First-principles data

r2SCAN+rVV10 run on AuBi2 in Pa-3 finished: current spin polarisation (positive for majority spin) = 0.00 %, √⟨v_F²⟩ = 7.80 10⁵ m/s, lowest intraband plasma frequency over all polarization directions = 4.94 eV, ρλ = 16.5 10⁻¹⁶ Ω m², product of bulk resistivity and mean free path along the most favourable axis = 16.5 10⁻¹⁶ Ω m², resistivity–mean free path product along the least favorable axis = 16.5 10⁻¹⁶ Ω m²
DFT (r2SCAN) run on Sc₂Ti₂O₇ in Fd3̄m finished: high-frequency dielectric constant ε_∞ (r2SCAN) = 5.88
r2SCAN, for the best-conducting or the mean polarisation run on D023-ZrGa₃ (remark: above a zero of ε1 at 0.96 eV that is too damped to count) finished: lowest plasmon energy (best-conducting or mean polarization) = 15.24 eV
DFT (r2SCAN) run on BaCuBi in P6₃/mmc finished: mean atomic volume = 31 Å^3/atom [experimental value: volume 30.43 Å³/atom (diffraction)]
DFT (r2SCAN) run on Sc₃MgN in Pm3̄m finished: current spin polarisation (positive for majority spin) = 0.00 %, lowest intraband plasma frequency over all polarization directions = 1.24 eV, maximum directional plasma frequency ω_p,max = 1.24 eV, ρλ = 43.6 10⁻¹⁶ Ω m², product of bulk resistivity and mean free path along the most favourable axis = 43.6 10⁻¹⁶ Ω m², resistivity–mean free path product along the least favorable axis = 43.6 10⁻¹⁶ Ω m²
Boltzmann transport with scattering in proportion to the density of states (r2SCAN's bands fitted to HSE06's, with spin-orbit coupling) run on Ba₂ZnSb₂ in Ibam, temperature: 600, bands: hse06 finished: Seebeck coefficient S at 600 K and zero doping for a scattering rate proportional to the density of states = 256 μV/K
hybrid DFT (HSE06) run on Tl₆ZnCl₈ in Fm3̄m finished: net magnetic moment μ = 0.0 μB/atom
hybrid DFT (HSE06) run on Sr₃Ga₃SbSi₂O₁₄ in P321 finished: theoretical energy band gap = 5.5 eV
r2SCAN+rVV10 run on AgCuGa₂Te₂Se₂ in C2, (201̄) facet finished: surface formation energy = 0.4 J m⁻²
DFT (r2SCAN) run on Ba₂H₂O in Ibam, (110) facet finished: ionization potential = 3.8 eV
DFT (r2SCAN) run on AgCuCdSiSe₄ in I4̄ finished: compression modulus = 61 GPa
DFT (r2SCAN) run on Cr3AlB4 in Pmmm, (110) surface finished: surface formation energy = 2.5 J m⁻²